First-principles data

Ti2CN in R-3m, #166; GFN1-xTB (tight binding); volume 9.5 Å³/atom
CsAgO in I4/mmm, #139, cell parameters taken from RbAgO; GGA-PBE; calculated E_gap 1.35 eV
Fe2RuNi2 in I4mm, #107; GGA-PBEsol (remark: doubtful); DOS within ~0.2 eV of EF 1.017 states/eV per atom; spin polarisation of the electronic states near the Fermi level -15.30 %; largest atomic spin magnetic moment 2.621 μ_B
wurtzite gallium monophosphide in P63mc, #186; GGA-PBEsol; C33 189.3 GPa; C44 42.46 GPa; Poisson's ratio (Voigt–Reuss–Hill average) 0.245; calculated Vickers hardness (empirical relation) 7.900 GPa; longitudinal wave velocity of the polycrystalline aggregate 6.098 km s⁻¹; polycrystalline shear wave velocity 3.544 km s⁻¹; vs expt.: GaP (F-43m): Poisson's ratio = 0.31 (single crystal), Knoop hardness = 950 kgf/mm² (25 g load, orientation-dependent), longitudinal speed of sound = 6.32 km/s (298 K), transverse speed of sound = 3.75 km/s
GaIn4P4As in R3m; GGA-PBEsol; heat of formation -0.22 eV/atom
AuGaF4 in Cmmm, #65; PBE+D3(BJ) (remark: doubtful: the gap is so narrow that the bands may be inverted); electron band mass 0.61 m_0
WMoS4 in P-6m2, #187, pressure: 1.5 GPa; PET-OMAD-S+D3(BJ) (machine-learned potential); volume 16.1 Å³/atom
gamma-dicobalt silicate, biaxial ε∥ = +3%, (001) plane; AM05+U (remark: doubtful: the average over energy may be far from the value at the Fermi level itself, and can even change the other way); DOS within ~0.4 eV of EF 0.399 states/eV per atom
Hf2GeSiO8 in I-4, #82, biaxial ε∥ = +1.5%, (110) plane; GGA-PBE; average in-plane normal stress (+ tensile, − compressive) 5.343 GPa
orthorhombic tridymite (SiO2) in C2221, +2% uniaxial strain along [010]; non-SCC DFTB (tight binding); volume 14.0 Å³/atom; vs expt.: unstrained SiO2 (C2221): volume = 15.08 Å³/atom (diffraction)
Co3Ni in P63/mmc, #194; PET-OMat-S (machine-learned potential); volume 10.8 Å³/atom
SnSi2CO8 in P-4m2, #115; GGA-PBEsol; calculated smallest valence-to-conduction band gap at the same k-point 3.221 eV
InGa3TeSe3 in P3m1, #156; PBE+D3(BJ); heat of formation -0.44 eV/atom
ScGa2AlO6 in P-6m2; r²SCAN; electron band mass 0.30 m_0
wurtzite magnesium monoxide, [11-20] axis strained uniaxially by +0.8%; GGA-PBEsol; ΔE vs. the undeformed cell 0.230 meV atom⁻¹; uniaxial stress (tension positive) 0.724 GPa
elemental chromium in Im-3m, #229; GGA-PBEsol; C44 115.4 GPa; Poisson's ratio (Voigt–Reuss–Hill average) 0.283; longitudinal wave velocity of the polycrystalline aggregate 7.846 km s⁻¹; polycrystalline shear wave velocity 4.314 km s⁻¹; elastic-constant Debye temperature TD 640.5 K; vs expt.: C44 = 100 GPa (bcc), Poisson's ratio = 0.21 (293 K), longitudinal speed of sound = 6608 m/s (293 K), transverse speed of sound = 3980 m/s (A2 (bcc), 323 K), Debye temperature = 630 K (calorimetric, low-temperature limit)
CoPt2Ni3Si6 in P4mm, #99; WC (remark: doubtful: it includes the strain energy of another functional's geometry); heat of formation -0.54 eV/atom
WO3 in P4/nmm, +2.25% uniaxial strain along [001]; PW91; calculated E_gap 0.58 eV; vs expt.: unstrained WO3 (P21/c): band gap = 2.7 eV
CoAl3 in Pm-3m, #221, [111] axis strained uniaxially by -1.2%; SevenNet-l3i5 (machine-learned potential); volume 13.5 Å³/atom
TiTaW in Imma, #74, uniaxial ε_[001] = -3.6%, ε⊥ = 0; EAM (force field); ΔE vs. the undeformed cell 19.99 meV atom⁻¹; uniaxial stress (tension positive) -9.974 GPa
NbFeSb in F-43m; GGA-PBE; volume 17.6 Å³/atom
SnSi3C2Ge2 in Amm2; LDA; DOS within ~0.2 eV of EF 0.221 states/eV per atom
As2OSe2 in P4/nmm, #129; LDA (remark: without LO-TO splitting); ω_max(Γ) 439 cm⁻¹
hafnium zirconate in Pc, #7; GGA-PBEsol; electron band mass 2.05 m_0